Simulation summary

[MS-B86bl] SrMg2SbBi (P3m1) (remark: doubtful): average electron effective mass = 0.09 m0
[optB88-vdW] BaPdGeSi2 (I4mm): formation enthalpy = -0.44 eV per atom
[HSE] Hg3MgSe4 (R3m): computed lowest direct band-gap energy E_dir = 0.381 eV, m_h* (harmonic average over directions) = 0.110 m0
[vdW-DF3-opt2] Pb4CGe3 (P-4m2), +1.5% biaxial strain in the (001) plane: electronic DOS in a window of about ±0.2 eV centered on the Fermi energy = 0.266 states/eV per atom, strain-induced change in total energy = 2.257 meV/atom, half-trace of the in-plane stress tensor (compression negative) = 0.831 GPa
[HSE] InAl3P2Sb2 (R3m), +1% biaxial strain in the (0001) plane: cell length a = 4.235 angstrom, c = 40.81 angstrom, theoretical density = 3.940 g/cm3, mean distance to the closest neighbouring atom = 2.490 angstrom, distance from aluminum to the closest atom in its first coordination shell = 2.359 angstrom, longest Al–X distance (X = first-shell neighbor) = 2.657 angstrom
[r²SCAN] ζ′-Au5Sn (remark: without LO-TO splitting): highest-frequency Γ mode without LO–TO splitting = 133 cm^-1
[r2SCAN-L] Mg5SSe4 (R3m): formation enthalpy = -1.42 eV per atom
[PET-OMAD-S (machine-learned potential)] indium nitride (R3m): mean κ_lat (T = 300 K) = 72.17 W/mK, phonon thermal conductivity perpendicular to the c-axis at 300 K = 77.45 W/mK, mean κ_lat of the monoisotopic crystal at T = 300 K = 72.85 W/mK [expt.: InN (P63mc): thermal conductivity = 120 W/(m K) (295 K)]
[r2SCAN+SOC] VFe3 (Pm-3m) (remark: doubtful): net magnetization = 1.19 μB/atom
[PET-OMAD-S (machine-learned potential)] Nb2Pd (P4/nmm): lowest optical phonon frequency at Γ (imaginary shown as negative) = 82.96 cm^-1
[LDA] AgHg2InSe4 (I-42m), -3% biaxial strain in the (001) plane, other dimensions held: strain-induced change in total energy = 21.31 meV/atom, half-trace of the in-plane stress tensor (compression negative) = -4.323 GPa
[rVV10] PtTa2S4Se2 (C2/m): formation enthalpy = -0.86 eV per atom
[LDA] Sn7STe6 (R-3m): computed band gap E_g = 0.00 eV
[r²SCAN] SbGa3N3As (P3m1): V/N = 16.3 Å³/atom
[r2SCAN+SOC] chalcopyrite CuInSe2 (I-42d): formation enthalpy = -0.56 eV per atom [expt.: formation enthalpy = -200 kJ/mol, or -0.52 eV/atom]
[HSE06+D3(BJ)] HfSnS2Se2 (Cm): lowest optical phonon frequency at Γ (imaginary shown as negative) = 50.65 cm^-1